Simulation summary

According to SCAN, zinc-blende indium monoarsenide (-3% biaxial strain in the (001) plane) (remark: without LO-TO splitting) has a highest optical phonon frequency at Γ of 221 cm^-1. Measurements on unstrained InAs (F-43m) find a highest zone-centre phonon of 217 cm⁻¹ (at room temperature, by Raman scattering).

According to LDA, α-aluminum trihydride (+1% uniaxial strain along [0001]) (remark: without LO-TO splitting) has a highest optical phonon frequency at Γ of 1871 cm^-1.

According to SevenNet-l3i5 (machine-learned potential), Cu2VSc (No. 123) (remark: without LO-TO splitting) has a highest optical phonon frequency at Γ of 212 cm^-1.

At the PBEsol level, AlInPSb (No. 115) (-3% uniaxial strain along [100]) (remark: without LO-TO splitting) shows a highest optical phonon frequency at Γ of 378 cm^-1.

According to vdW-DF-cx, ZnCdSe2 (No. 160) (+2% biaxial strain in the (0001) plane) (remark: without LO-TO splitting) has a highest optical phonon frequency at Γ of 221 cm^-1.

According to PBEsol, O3-sodium cobalt oxide (remark: without LO-TO splitting) has a highest optical phonon frequency at Γ of 577 cm^-1. In the lab, it shows a highest zone-centre phonon of 586 cm⁻¹ (powder, Raman scattering).

According to SevenNet-0 (machine-learned potential), WMoNbO9 (P4mm) (remark: without LO-TO splitting) has a highest optical phonon frequency at Γ of 888 cm^-1.

According to PET-OMat-S (machine-learned potential), Ni3PtFe4 (No. 123) (remark: without LO-TO splitting) has a highest optical phonon frequency at Γ of 266 cm^-1.

According to PBE+SOC, wurtzite CdO (P63mc) (remark: without LO-TO splitting) has a highest optical phonon frequency at Γ of 430 cm^-1. As measured, CdO (rocksalt, Fm-3m) has a highest zone-centre phonon of 262 cm⁻¹ (infrared measurements).

At the revPBE level, Pb3BiRb2 (No. 166) (remark: without LO-TO splitting) shows a highest optical phonon frequency at Γ of 78 cm^-1.

At the SevenNet-0 (machine-learned potential) level, SnPbCs2F6 (No. 123) (remark: without LO-TO splitting) shows a highest optical phonon frequency at Γ of 334 cm^-1.

At the LDA level, ScBN2 (No. 166) (remark: without LO-TO splitting) shows a highest optical phonon frequency at Γ of 749 cm^-1.

According to PBEsol, NaK2Cl3 (No. 164) (-0.75% biaxial strain in the (0001) plane) (remark: without LO-TO splitting) has a highest optical phonon frequency at Γ of 204 cm^-1.

At the PET-OMat-S (machine-learned potential) level, VZrO4 (No. 115) (remark: without LO-TO splitting) shows a highest optical phonon frequency at Γ of 645 cm^-1.

According to PBE, BaInF3 (No. 221) (remark: without LO-TO splitting) has a highest optical phonon frequency at Γ of 192 cm^-1.

According to PBEsol, SnSiO4 (No. 82) (on the lattice of GeSiO4) (remark: without LO-TO splitting) has a highest optical phonon frequency at Γ of 940 cm^-1.